Compound; Space group; Case; Method; Remark; Cell volume per atom [A^3/atom]; lab value
Sr2HfTiO6; No. 123; -; r2SCAN meta-GGA; -; 13; -
InAlPSb; No. 156; -; PW91; -; 28; -
WGeSi; Cmcm; -1% biaxial strain in the (010) plane; DFT (PBEsol); -; 14; -
VOS; No. 65; under 8 GPa pressure; MACE-MPA-0 (machine-learned potential); -; 14; -
Pb4Sn2Ta2O13; No. 44; -; SevenNet-l3i5 (machine-learned potential); -; 15; -
Sm2VFeO6; No. 14; -; PBE+U; -; 12; -
diopside (CaMgSi2O6); C2/c; -; rigid-ion Morse (force field); -; 11; volume = 10.98 Å³/atom (diffraction)
WS3; P4/nmm; at 1 GPa; SevenNet-l3i5+D3(BJ) (machine-learned potential); doubtful: it relaxed to a cell whose proportions differ from the given one's by over 8%; 28; -